First-principles data

Calculations on MgHfB2O6 (space group R-3) with HSE06 yield a calculated least direct gap of 6.95 eV and a calculated band gap with spin-orbit coupling of 6.78 eV.

Calculations on the Y4KGe5 (001) surface (space group Pmma) with r2SCAN yield a surface energy of 0.04 J/m².

Calculations on W2La5SrO12Cl5 (space group P-1) with r2SCAN+rVV10 yield a volume of 16.6 Å³ per atom.

Calculations on ScSb4Te2 (space group R-3m) with r2SCAN+D4 yield a magnetic moment of 0.00 μB per atom.

With r2SCAN+rVV10, we obtain for SrZr2NbTe2 (space group P4/mmm) a formation energy of -0.81 eV per atom.

Calculations on Co8OsO4(SO4)7 (space group Pm) with Slack's formula on r2SCAN+U's elastic constants yield a lattice thermal conductivity at 300 K by Slack's formula of 1.9 W/(m K).

Calculations on Al4Ca15Sb6Te12 (space group C2/m) with r2SCAN+rVV10 yield a volume of 31.0 Å³ per atom.

In experiments on Ni3V2O8 (Cmce), the bulk modulus is 143 GPa (powder, high-pressure X-ray diffraction to 7.6 GPa). With r2SCAN+U, we obtain for Ni3V2O8 (space group R-3m) a bulk modulus of 149 GPa.

Calculations on ordered Hg0.25Zn0.75S (space group Pmn21) with HSE06 yield a calculated least direct gap of 2.41 eV.

With r2SCAN, we obtain for LiTlBaMgCrO12AsP (space group P-3) a shear modulus of 28 GPa and a Young's modulus of 71 GPa.

Calculations on Ni3GeSi5 (space group Cmce) with r2SCAN yield a formation energy of -0.28 eV per atom.

With r2SCAN+rVV10, we obtain for the RhScTe (210) surface (space group F-43m) a surface energy of 1.44 J/m².

With HSE06, we obtain for CoBO3 (space group R-3c) a calculated least direct gap of 3.34 eV.

With the study of adsorption in BEEF-vdW (on RPBE's structures), we obtain for the Al3Pt6Ge2Si (100) surface (space group P21) (slab: large) a spread of the adsorption energy of H over BEEF-vdW's ensemble of 0.07 eV, a spread of the adsorption energy of CO over BEEF-vdW's ensemble of 0.13 eV and a spread of the adsorption energy of H less that of CO over BEEF-vdW's ensemble of 0.12 eV.

With r2SCAN, we obtain for TiAl2Si (space group I-4m2) a formation energy of -0.42 eV per atom.

Calculations on CaTlB5O10 (space group P21/c) with r2SCAN yield a volume of 9.6 Å³ per atom.

Calculations on Tl2VO8As (space group I-4) with r2SCAN+rVV10 yield a magnetic moment of 0.00 μB per atom.

With HSE06, we obtain for Mg2Ge3O8 (space group P4332) a calculated least direct gap of 5.45 eV and a density of 4.68 g/cm³.

Calculations on a neutral O vacancy in Y3BiO7 (space group Cmcm) (O-rich) with r2SCAN yield a formation energy of 1.97 eV.

With r2SCAN, we obtain for AlMg2Gd3Si2O12 (space group I41/acd) (remark: the magnetic order is undecided) a magnetic moment of 0.00 μB per atom.

Calculations on V3InCd2Ag2O12 (space group Cc) with HSE06 yield a calculated band gap of 3.55 eV.

With r2SCAN, we obtain for monoclinic Nb6C5 an elongation of the equilibrium shape of 1.04, a flatness of the equilibrium shape of 1, a share of the equilibrium shape on its main form of face of 67 %, a mean surface energy of the equilibrium shape of 1.94 J/m², a formation energy of a 5 nm particle of -0.482 eV per atom and a sphericity of the equilibrium shape of 0.81.

With r2SCAN, we obtain for Gd12Ga4O23 (space group Pm) (remark: the magnetic order is undecided) a largest atomic moment of 6.86 μB and a magnetisation of 0.59 T.

Calculations on the (01-12) surface of Ba4Ir2O9 (space group P-3m1) with r2SCAN yield an adsorption energy of whole H2 in r2SCAN of -0.12 eV.

Calculations on the (001) surface of Ag2Al2TeSe3 (space group C2) with r2SCAN+rVV10 (remark: from the mean of two faces 0.3 eV apart) yield a semilocal electron affinity of 4.08 eV and a semilocal ionisation energy of 5.76 eV.

With r2SCAN, we obtain for Sc4TeS2 (space group Cmcm) a density of 4.32 g/cm³, an energy above competing phases of 26 meV/atom, a cohesive energy of 5.06 eV/atom and a states at Fermi level of 0.60 per eV per atom.

With HSE06, we obtain for Au2SrF8 (space group I-4) a calculated band gap of 4.72 eV.

Calculations on Gd2O2(SeO4) (space group C2/c) with r2SCAN yield a density of 7.04 g/cm³, an energy above competing phases of -65 meV/atom and a cohesive energy of 5.56 eV/atom.

With r2SCAN, we obtain for the ordered Hf0.75Zr0.25O2 (-111) surface (space group P1) a surface energy of 1.25 J/m².

With r2SCAN, we obtain for Ta4O5 (space group Cmmm) a formation energy of -2.38 eV per atom.

Calculations on AlNi15TlSi7O32 (space group Cm) with r2SCAN+U yield a density of 5.62 g/cm³ and an energy above competing phases of 19 meV/atom.

With HSE06, we obtain for BAs3O6 (space group P1) a calculated least direct gap of 5.59 eV, a calculated band gap with spin-orbit coupling of 5.59 eV, a density of 2.75 g/cm³ and an energy above competing phases of 21 meV/atom.